First-principles data

r2SCAN run on B6N5P (Cm), -1% biaxial strain in the (010) plane finished: electron band mass = 0.43 m_e
PBE run on Zr2CaPbO6 (P4/mmm) (remark: doubtful) finished: electron band mass = 0.71 m_e
r2SCAN run on Ti2TaN3 (R32) finished: volume per atom = 10 Å3/atom
LDA run on CsCl-type CoHf (remark: doubtful) finished: volume per atom = 15 Å3/atom [expt.: volume = 15.84 Å³/atom (diffraction)]
PBEsol run on titanium(II) oxide (P63/mmc) finished: density ρ = 5.671 g/cc, average distance from each atom to its closest neighbor = 2.136 Å, lattice parameter along the a axis = 2.748 Å, c-axis length = 5.719 Å, O-site bond length averaged over the 6 nearest neighbours = 2.136 Å [expt.: TiO (NaCl structure, Fm-3m): density = 4.93 g/cm³ (about 16% of lattice sites vacant)]
PBEsol run on Ba2AlTaO6 (P4/mmm) (remark: doubtful) finished: electron band mass = 0.40 m_e
PBEsol run on Ga3Sc2YN6 (P3m1) finished: calculated lowest direct bandgap = 1.291 eV
PET-OMat-S (machine-learned potential) run on Al2W3Hf3C4 (P3m1) (remark: without LO-TO splitting) finished: highest optical phonon frequency at Γ = 613 cm-1
r2SCAN run on VKH3 (Pm-3m) finished: max. atomic spin moment ms = 2.644 μ_B
PBEsol run on CdMgTe2 (P3m1) finished: C33 = 63.63 GPa, C44 = 10.03 GPa
rev-vdW-DF2 run on WMoSeTe3 (P3m1), -1.2% biaxial strain in the (0001) plane finished: lattice parameter along the a axis = 3.445 Å, c-axis length = 13.91 Å, density ρ = 8.610 g/cc, average distance from each atom to its closest neighbor = 2.672 Å, shortest bond length from Mo to its first coordination sphere = 2.559 Å, d_max from Mo to its first coordination shell = 2.732 Å
LDA run on LaGeGa (I-4m2) finished: formation energy per atom = -0.8 eV atom⁻¹
GFN1-xTB (tight binding) run on In3PAs2 (P3m1) finished: C44 = 13.78 GPa, Voigt-Reuss-Hill Poisson ratio ν_VRH = 0.373, empirically predicted hardness HV = 2.405 GPa, vL (polycrystal) = 3.860 km/s, vt (polycrystal) = 1.736 km/s, Debye characteristic temperature from elastic data = 193.1 K
PBEsol run on Ga3Mo2 (P4/m) finished: near-Fermi-level density of states (DOS, window half-width ≈ 0.2 eV) = 0.597 states/eV per atom
SevenNet-0 (machine-learned potential) run on Hg6Se5Te (P3m1) finished: formation energy per atom = -0.2 eV atom⁻¹
revPBE+D3 run on Al2BaB2O7 (R32), -1.5% biaxial strain in the (0001) plane finished: electron band mass = 0.56 m_e